{"formula": "orthorhombic intermetallic NbIr", "sg": "Pmma", "xc": "PBE", "density of states within about 0.2 eV of the Fermi level [states/eV per atom]": 0.986}
{"formula": "Cu4In3GaO8", "sg": "P-3m1", "case": "+0.75% biaxial strain in the (0001) plane", "xc": "MACE-MPA-0 (machine-learned potential)", "energy relative to the unstrained cell [meV/atom]": 0.863, "mean in-plane stress, positive in tension [GPa]": 1.327}
{"formula": "PbSnO3", "sg": "P4mm", "xc": "LDA", "lowest optical phonon at the zone centre (negative if imaginary) [cm⁻¹]": -77.43}
{"formula": "willemite-II Si3N4", "sg": "I-43d", "case": "-1% biaxial strain in the (111) plane", "xc": "SCAN", "energy relative to the unstrained cell [meV/atom]": 4.262, "mean in-plane stress, positive in tension [GPa]": -6.781}
{"formula": "B3 LiCl", "xc": "PBE", "volume [Å³/atom]": 21, "lab value": "LiCl (Fm-3m): volume = 17.00 Å³/atom (diffraction)"}
{"formula": "w-BN", "case": "+2% axial strain along [11̄00] at fixed cross-section", "xc": "PBE", "energy relative to the unstrained cell [meV/atom]": 6.556, "uniaxial stress, positive in tension [GPa]": 17.47}
{"formula": "fluorite-type CoSi₂", "sg": "Fm3̄m", "xc": "PBEsol", "density of states within about 0.2 eV of the Fermi level [states/eV per atom]": 0.341, "mean Fermi velocity [10⁵ m/s]": 7.545}
{"formula": "PtNiGeSi", "sg": "Pmc21", "case": "+3% uniaxial strain along [001]", "xc": "PBEsol", "longest distance from Pt to its first shell of neighbours [Å]": 2.932, "mean transverse strain [%]": -1.056}
{"formula": "orthorhombic aluminum zirconium oxide Al₂ZrO₅", "sg": "Cmcm", "case": "under +3.38% shear between [100] and [001]", "xc": "r2SCAN", "electron effective mass [m_e]": 1.54}
{"formula": "rhombohedral tantalum chromium silicide TaCr₃Si₄", "sg": "R3", "xc": "PBE", "remark": "doubtful: it includes the strain energy of another functional's geometry", "formation energy [eV/atom]": -0.3}
{"formula": "MgCdS2", "sg": "R3m", "xc": "PBE", "lowest optical phonon at the zone centre (negative if imaginary) [cm⁻¹]": 62.54}
{"formula": "hexagonal Sn₂SbCl", "sg": "P6̄m2", "xc": "r2SCAN", "bulk modulus [GPa]": 38}
{"formula": "monoclinic Ge₂Sc₂S₂Te₃", "sg": "Cm", "case": "under 6 GPa", "xc": "PBE", "volume [Å³/atom]": 24}
{"formula": "21R-SiC", "xc": "LDA", "remark": "doubtful: it includes the strain energy of another functional's geometry", "formation energy [eV/atom]": -0.3, "lab value": "SiC (phase not stated): formation enthalpy = -65.3 kJ/mol (298 K, marked uncertain)"}
{"formula": "rhombohedral Hf₂Ti₃CN₄", "sg": "R3m", "xc": "PBE", "calculated band gap [eV]": 0.0}
{"formula": "rocksalt AlN", "xc": "MEAM (force field)", "remark": "without LO-TO splitting", "highest zone-center phonon [cm-1]": 448, "lab value": "AlN (F-43m): highest zone-centre phonon = 646 cm⁻¹ (film, infrared spectroscopic ellipsometry)"}
{"formula": "tetragonal tungsten germanide WGe₂", "sg": "I4/mmm", "case": "+1% (100) biaxial strain, out-of-plane dimension fixed", "xc": "PBEsol", "remark": "without LO-TO splitting", "highest zone-center phonon [cm-1]": 260}
{"formula": "TiAsCl", "sg": "P3m1", "case": "-0.5% biaxial strain in the (0001) plane", "xc": "PET-OMAD-S+D3(BJ) (machine-learned potential)", "energy relative to the unstrained cell [meV/atom]": 0.108, "mean in-plane stress, positive in tension [GPa]": -0.180}
{"formula": "orthorhombic tantalum niobium titanium nitride TaNbTiN₃", "sg": "Amm2", "xc": "SCAN", "remark": "doubtful: it includes the strain energy of another functional's geometry", "formation energy [eV/atom]": -1.4}
{"formula": "LiO", "sg": "P42/mmc", "xc": "PBE", "remark": "doubtful: it includes the strain energy of another functional's geometry", "formation energy [eV/atom]": -1.1, "lab value": "Li2O2 (P63/mmc): formation enthalpy = -634.3 kJ/mol (298.15 K)"}
{"formula": "orthorhombic indium aluminum nitride InAlN₂", "sg": "Pmmn", "xc": "MACE-MPA-0 (machine-learned potential)", "volume [Å³/atom]": 11}
{"formula": "Au2BrI", "sg": "Amm2", "case": "on the lattice of Au2ClI", "xc": "PBEsol+D3(BJ)", "density of states at the Fermi level [states/eV per atom]": 0.071}
{"formula": "Eu3Sb5O12", "sg": "I-43m", "xc": "r2SCAN0", "magnetic moment [μB/atom]": 0.9}
{"formula": "cubic copper sulfide CuS", "sg": "Fm3̄m", "xc": "WC", "remark": "doubtful: it includes the strain energy of another functional's geometry", "formation energy [eV/atom]": -0.2, "lab value": "CuS (hexagonal, P63/mmc): formation enthalpy = -53 kJ/mol"}
{"formula": "rocksalt GaN", "case": "-4.5% (001) biaxial strain, out-of-plane dimension fixed", "xc": "LDA", "lowest optical phonon at the zone centre (negative if imaginary) [cm⁻¹]": 167.8}
{"formula": "tetragonal potassium magnesium chromium fluoride K₂MgCrF₆", "sg": "I4/mmm", "case": "under 5 GPa", "xc": "B3LYP", "largest spin moment on one atom [μB]": 3.728}
{"formula": "zincblende AlP", "case": "ε_biax = -1.6% in the (001) plane", "xc": "PBE", "hole mass (harmonic mean over directions) [m_e]": 0.360, "energy relative to the unstrained cell [meV/atom]": 4.467, "mean in-plane stress, positive in tension [GPa]": -2.131}
{"formula": "SnPbGe2", "sg": "R3m", "xc": "PBEsol", "volume [Å³/atom]": 30}
{"formula": "orthorhombic hafnium zirconium oxide Hf₃ZrO₈", "sg": "Pmm2", "case": "ε_biax = -0.8% in the (100) plane", "xc": "PBEsol", "lattice constant a [Å]": 3.584, "lattice constant b [Å]": 7.064, "lattice constant c [Å]": 5.101, "density [g/cm³]": 9.705, "mean distance to the nearest neighbour [Å]": 2.061, "shortest distance from O to its first shell of neighbours [Å]": 2.052}
{"formula": "alpha-GeSe", "sg": "Pnma", "case": "ε_biax = -1.6% in the (100) plane", "xc": "rev-vdW-DF2", "volume [Å³/atom]": 23, "lab value": "unstrained GeSe (Pnma): volume = 22.91 Å³/atom (diffraction)"}
{"formula": "Ca2TiGeN4", "sg": "I-4", "case": "-3% uniaxial strain along [100]", "xc": "PBEsol", "energy relative to the unstrained cell [meV/atom]": 4.871, "uniaxial stress, positive in tension [GPa]": -3.577}
{"formula": "cubic HfO₂", "xc": "r2SCAN+rVV10", "hole mass (harmonic mean over directions) [m_e]": 0.707, "shear modulus (Hill average) [GPa]": 125.8, "Young's modulus (Hill average) [GPa]": 328.6, "elastic constant C11 [GPa]": 615.8, "elastic constant C12 [GPa]": 116.2, "lab value": "HfO2 (P21/c): shear modulus = 109.2 GPa (powder, sonic resonance at room temperature); HfO2 (monoclinic, P21/c): Young's modulus = 246 GPa (ceramic, 298 K)"}